platinum selenide (PtSe₂), two-dimensional structure by WC => theoretical minimum direct band gap 1.591 eV
bismuth ruthenium oxide (BiRuO₃) (No. 161) by MACE-MPA-0 (machine-learned potential) => C44 48.16 GPa, Poisson's ratio from the Hill-averaged bulk and shear moduli 0.366, polycrystalline longitudinal elastic wave velocity v_l 4.298 km/s, polycrystalline transverse sound velocity 1.976 km/s, Debye temperature derived from elastic moduli 283.5 K
indium telluride (InTe), two-dimensional structure, 180°-twisted bilayer with Te in the hollow position by PET-OMat-S+D3(BJ) (machine-learned potential) => adhesion energy between the two layers 0.306 J m-2
MoWO6 (P4mm), 1 + 1 superlattice by DFT-PBEsol => average volume per atom 13.9 Å³/atom
LaCoNiGe2 (P4/nmm), 1 + 1 superlattice by DFT-PBE => average volume per atom 17.5 Å³/atom
ZnCdS2 (Pmmn), 4 + 4 superlattice by DFT-r2SCAN => ρ 5.485 g/cc, ⟨d_NN⟩ 2.569 angstrom, cell length a 3.685 angstrom, lattice constant b 5.310 angstrom, c lattice constant 14.97 angstrom, mean Cd–neighbor distance (6 nearest neighbors) 2.700 angstrom
Y₂Te₂Se, two-dimensional structure, bilayer, parallel stacking, Te over Te by revPBE+D3(BJ)-ATM => electron affinity (EA) 4.92 eV
ordered InP₀.₅As₀.₅ (No. 115) by DFT-r2SCAN => average volume per atom 27.1 Å³/atom
In2Al2As3Sb (C2) by DFT-PBEsol => ρ 4.871 g/cc, ⟨d_NN⟩ 2.530 angstrom, cell length a 13.32 angstrom, lattice constant b 5.996 angstrom, c lattice constant 6.000 angstrom, lattice parameter β (conventional cell) 116.3 °
zinc-blende GaN (F-43m) by DFT-PBEsol => conduction-band effective mass 0.16 m0; vs experimental value: electron mass 0.15 m_e (zincblende, band edge)
WMoSe2S2 (P3m1), 2 + 2 superlattice by GFN1-xTB (tight binding) => average volume per atom 18.3 Å³/atom
FeRuCo₂Ni₂ intermetallic (No. 6), 1:1 superlattice by MACE-MPA-0 (machine-learned potential) => formation energy per atom 0.10 eV atom⁻¹
calcium magnesium cadmium chloride (CaMgCd₂Cl₈) (No. 10), 1:1 superlattice by PBE+D3 => theoretical band gap E_g 3.71 eV
ordered GaSe₀.₅S₀.₅, two-dimensional structure, bilayer, parallel stacking, S over Se by rSCAN (remark: doubtful) => ionization energy 5.88 eV
Mg₃O₂S (No. 164) by LDA (VWN) (remark: doubtful) => reciprocal of the direction-averaged inverse hole effective mass 0.478 m0
CuPt intermetallic (No. 123), 1:1 superlattice by DFT-PBEsol (remark: doubtful) => N(E) within ~0.4 eV of E_F 0.843 states/eV per atom
AgAuNbTaSc₂ (No. 8), 1:1 superlattice by SevenNet-0 (machine-learned potential) => formation energy per atom -0.22 eV atom⁻¹
lanthanum palladium gallium antimonide (LaPd₂GaSb) (No. 28), 2:2 superlattice by DFT-PBE => N(E) within ~0.4 eV of E_F 0.548 states/eV per atom
ordered LiBr₀.₅Cl₀.₅ (No. 166), 2:2 superlattice by DFT-PBE => ρ 2.824 g/cc, ⟨d_NN⟩ 2.656 angstrom, cell length a 3.776 angstrom, c lattice constant 36.94 angstrom, mean Cl–neighbor distance (6 nearest neighbors) 2.623 angstrom, mean Br–neighbor distance (6 nearest neighbors) 2.715 angstrom
indium sulfide (InS), two-dimensional structure, bilayer, parallel stacking, S above a hollow site by PBE+D3(BJ) => electron affinity (EA) 4.71 eV
bismuth sulfide (Bi₂S₃), two-dimensional structure by revPBE+D3(BJ) => electron affinity (EA) 5.12 eV
ordered NiGe₀.₅Si₀.₅ (No. 25) by DFT-r2SCAN (remark: doubtful: it includes the strain energy of another functional's geometry) => formation energy per atom -0.24 eV atom⁻¹
Sb₂SeTe₂, two-dimensional structure, bilayer, parallel stacking, Se above subsurface Te by DFT (LDA) (remark: doubtful) => ionization energy 4.74 eV
orthorhombic NiGe (Pnma) by vdW-DF-cx => N(E) within ~0.4 eV of E_F 0.316 states/eV per atom
Zn4S2TeSe (P-4m2), 1 + 1 superlattice by Stillinger-Weber (force field) => C44 40.72 GPa
Zn₃Mg₃SSe₅ (No. 8), 1:1 superlattice by HSE06@PBE => theoretical band gap E_g 2.69 eV
Be2YNbSiGe (P3m1), 1 + 1 superlattice by optB88-vdW (remark: doubtful: it includes the strain energy of another functional's geometry) => formation energy per atom -0.49 eV atom⁻¹
molybdenum telluride (MoTe₂), two-dimensional structure by vdW-DF-cx => theoretical band gap E_g 1.12 eV
C15 HfZn2 (Fd-3m) by PET-OMat-S (machine-learned potential) => average volume per atom 16.5 Å³/atom; vs experimental value: volume 16.34 Å³/atom (diffraction)
ordered MoSSe₀.₇₅Te₀.₂₅ (No. 6) by r²SCAN+D3(BJ) => conduction-band effective mass 0.63 m0
Ni₂PtPdCo₂Fe₂ (No. 160), 2:2 superlattice by DFT-PBE => average volume per atom 12.7 Å³/atom
RbNaH2O2 (Pm) by MACE-MPA-0 (machine-learned potential) => Voigt–Reuss–Hill shear modulus 5.35 GPa, Hill-averaged Young's modulus 14.12 GPa